{"compound": "AgInBi", "space_group": "Imm2", "method": "RPBE", "remark": "doubtful: it includes the strain energy of another functional's geometry", "energy of formation [eV per atom]": 0.13}
{"compound": "Sb4SeTe5", "space_group": "C2/m", "method": "r2SCAN+D3(BJ)", "energy of formation [eV per atom]": -0.16}
{"compound": "Ti2CSi", "space_group": "P2_1/m", "method": "DFT (PBE)", "energy of formation [eV per atom]": -0.73}
{"compound": "PbZnTe2", "space_group": "P6_3mc", "system": "atomically thin sheet, 1 monolayer", "method": "PBE+D3(BJ)", "energy of formation [eV per atom]": -0.08}
{"compound": "Li4ZnCd3As4", "space_group": "P-43m", "method": "PET-OMAD-S (machine-learned potential)", "energy of formation [eV per atom]": -0.47}
{"compound": "δ-titanium hydride", "method": "PET-MAD-S 1.6 (machine-learned potential)", "energy of formation [eV per atom]": -0.52, "experiment": "formation enthalpy = -140 kJ/mol"}
{"compound": "Co4AlFe3", "space_group": "Im-3m", "method": "DFT-LDA", "energy of formation [eV per atom]": -0.13}
{"compound": "K8SbP5", "space_group": "Amm2", "method": "PBE+D3(BJ)", "energy of formation [eV per atom]": -0.42}
{"compound": "3C-silicon carbide", "space_group": "F-43m", "method": "MACE-MPA-0 (machine-learned potential)", "energy of formation [eV per atom]": -0.28, "experiment": "formation enthalpy = -65.3 kJ/mol (cubic, beta, 298.15 K)"}
{"compound": "CoNi2Cu", "space_group": "Pmm2", "method": "WC", "remark": "doubtful: it includes the strain energy of another functional's geometry", "energy of formation [eV per atom]": 0.07}
{"compound": "Ag3Au2CuSn6", "space_group": "R-3", "method": "LAK", "remark": "doubtful: it includes the strain energy of another functional's geometry", "energy of formation [eV per atom]": 0.14}
{"compound": "GeBi2Te4", "space_group": "R-3m", "method": "PET-MAD-S 1.6 (machine-learned potential)", "remark": "doubtful: it includes the strain energy of another functional's geometry", "energy of formation [eV per atom]": -0.21, "experiment": "formation enthalpy = -149.8 kJ/mol (powder, 298 K, EMF of concentration cells)"}
{"compound": "InGaSb2", "space_group": "P3m1", "method": "PBEsol+D3(BJ)", "remark": "doubtful: it includes the strain energy of another functional's geometry", "energy of formation [eV per atom]": 0.03}
{"compound": "Pt3PdBi8", "space_group": "R-3", "method": "MACE-MPA-0 (machine-learned potential)", "energy of formation [eV per atom]": -0.26}
{"compound": "Al2MnCu", "space_group": "P4/mmm", "method": "optB88-vdW", "remark": "doubtful: it includes the strain energy of another functional's geometry", "energy of formation [eV per atom]": -0.22}
{"compound": "SnPbGe2Se4", "space_group": "Pm", "method": "rVV10", "energy of formation [eV per atom]": -0.37}
{"compound": "InAl2GaO6", "space_group": "R3", "method": "DFT (PBE)", "remark": "doubtful: it includes the strain energy of another functional's geometry", "energy of formation [eV per atom]": -2.24}
{"compound": "B4PN3", "space_group": "P-43m", "method": "SevenNet-l3i5 (machine-learned potential)", "energy of formation [eV per atom]": -0.62}
{"compound": "Mn2NiZn", "space_group": "P4/mmm", "method": "SevenNet-0 (machine-learned potential)", "energy of formation [eV per atom]": -0.05}
{"compound": "SrInAs", "space_group": "P3m1", "method": "DFT (PBEsol)", "energy of formation [eV per atom]": -0.69}
{"compound": "SnPtSe4", "space_group": "C2/c", "system": "atomically thin sheet, 1 monolayer", "method": "PBE+D3(BJ)", "energy of formation [eV per atom]": -0.28}
{"compound": "Hg3Zn3Se5Te", "space_group": "P3m1", "method": "r2SCAN meta-GGA", "energy of formation [eV per atom]": -0.47}
{"compound": "Nb2S3Te", "space_group": "Pmn21", "system": "sheet, 1 layer", "method": "PBE+D3(BJ)", "energy of formation [eV per atom]": -0.88}
{"compound": "2H-vanadium disulfide", "method": "SevenNet-0 (machine-learned potential)", "remark": "doubtful: it includes the strain energy of another functional's geometry", "energy of formation [eV per atom]": -0.81}
{"compound": "Sr2HfZrS4O2", "space_group": "C2/m", "method": "MACE-MPA-0 (machine-learned potential)", "energy of formation [eV per atom]": -2.29}
{"compound": "AlB3N2P2", "space_group": "Cm", "system": "sheet, 1 layer", "method": "PBE+D3(BJ)", "energy of formation [eV per atom]": -0.26}
{"compound": "TiVP2Te6", "space_group": "C2", "method": "DFT-LDA", "remark": "doubtful: it includes the strain energy of another functional's geometry", "energy of formation [eV per atom]": -0.10}
{"compound": "YSc2N3", "space_group": "C2/c", "method": "PET-MAD-S 1.6 (machine-learned potential)", "energy of formation [eV per atom]": -2.09}
{"compound": "chalcopyrite silver indium telluride", "method": "r2SCAN meta-GGA", "energy of formation [eV per atom]": -0.38, "experiment": "formation enthalpy = -115 kJ/mol (at 298 K, by electromotive force measurements)"}
{"compound": "Ta2Mo2S5Te3", "space_group": "Cm", "method": "PBE+D3(BJ)", "energy of formation [eV per atom]": -0.77}
{"compound": "zirconia", "space_group": "P4_2/nmc", "method": "LAK", "remark": "doubtful: it includes the strain energy of another functional's geometry", "energy of formation [eV per atom]": -3.78, "experiment": "ZrO2 (monoclinic, P21/c): formation enthalpy = -1100.6 kJ/mol (298 K)"}
{"compound": "HfTiS4", "space_group": "Pc", "method": "PET-OMat-S (machine-learned potential)", "energy of formation [eV per atom]": -1.25}